{"compound": "antifluorite K2Se", "space_group": "Fm-3m", "method": "r2SCAN-L", "volume [Å3/atom]": 37.1, "experiment": "volume = 37.69 Å³/atom (diffraction)"}
{"compound": "Cu2ZnSnS4", "space_group": "I-4", "method": "DFT-r2SCAN", "volume [Å3/atom]": 19.9, "experiment": "volume = 20.02 Å³/atom (293 K, diffraction)"}